How well do first-principles methods describe scheelite-type LiBiF4?

Lattice constant c. Measurements give 11.26 Å (scheelite) and 11.319 Å (diffraction). Calculations give 11.25 Å with HSE.

Volume. In the lab it is 13.25 Å³/atom (diffraction). Calculations give 13.59 Å³/atom with MACE-MPA-0 (machine-learned potential), 12.86 Å³/atom with r²SCAN+D3(BJ)-ATM, 12.98 Å³/atom with r²SCAN+U, 13.56 Å³/atom with SevenNet-0 (machine-learned potential), 12.98 Å³/atom with r²SCAN, 13.11 Å³/atom with HSE, 12.8 Å³/atom with r²SCAN+rVV10, 13.09 Å³/atom with PBE0, 13.02 Å³/atom with GGA-PBEsol, 12.87 Å³/atom with r²SCAN+D4 and 13.55 Å³/atom with GGA-PBE.

Lattice constant a. In the lab it is 5.264 Å (scheelite) and 5.301 Å (diffraction). Calculations give 5.288 Å with HSE.